DFT results

At the SevenNet-l3i5 (machine-learned potential) level, tetragonal Li2BC2 (I4/mmm) (remark: without LO-TO splitting) shows a highest zone-center phonon frequency of 1142 cm-1. According to MACE-MPA-0 (machine-learned potential), triclinic Si3CO8 (P1) (remark: without LO-TO splitting) has a highest zone-center phonon frequency of 1174 cm-1. According to CHGNet 0.3.0 (machine-learned potential), a sheet of WSeTe (-2% biaxial strain in its plane) (remark: without LO-TO splitting) has a highest zone-center phonon frequency of 232 cm-1. At the PBE level, SiGe (R-3m) (+1% biaxial strain in the (0001) plane) (remark: without LO-TO splitting) shows a highest zone-center phonon frequency of 458 cm-1. Measurements on Si0.5Ge0.5 (diamond-type random alloy, Fd-3m) find a highest zone-centre phonon of 490 cm⁻¹ (film, 300 K, Raman scattering). At the MACE-MPA-0 (machine-learned potential) level, tetragonal Cs2LaTa2O8 (P4/mmm) (remark: without LO-TO splitting) shows a highest zone-center phonon frequency of 843 cm-1. At the PET-OMat-S+D3(BJ) (machine-learned potential) level, trigonal SrGaGeH (P3m1) (-2% biaxial strain in the (10-10) plane) (remark: without LO-TO splitting) shows a highest zone-center phonon frequency of 1183 cm-1. At the PET-MAD-S 1.6 (machine-learned potential) level, tetragonal ordered Cd0.8Hg0.2Se (I-4m2) (remark: without LO-TO splitting) shows a highest zone-center phonon frequency of 191 cm-1. At the PET-OMat-S (machine-learned potential) level, orthorhombic Mo2Co3Ni3 (Pmmm) (remark: without LO-TO splitting) shows a highest zone-center phonon frequency of 240 cm-1. According to PBE+D3(BJ), t-tellurium (+3% shear strain between [1-100] and [0001]) (remark: without LO-TO splitting) has a highest zone-center phonon frequency of 131 cm-1. When unstrained Te (P3221) is measured, the highest zone-centre phonon is 142 cm⁻¹ (Raman). At the PET-OMat-S (machine-learned potential) level, tetragonal YAg2P2 (I4/mmm) (remark: without LO-TO splitting) shows a highest zone-center phonon frequency of 278 cm-1. At the MACE-MPA-0 (machine-learned potential) level, a freestanding sheet of TaSe2 (tantalum diselenide) (remark: without LO-TO splitting) shows a highest zone-center phonon frequency of 247 cm-1. At the SevenNet-l3i5 (machine-learned potential) level, orthorhombic Sr2ZrHfO6 (Pmm2) (remark: without LO-TO splitting) shows a highest zone-center phonon frequency of 746 cm-1.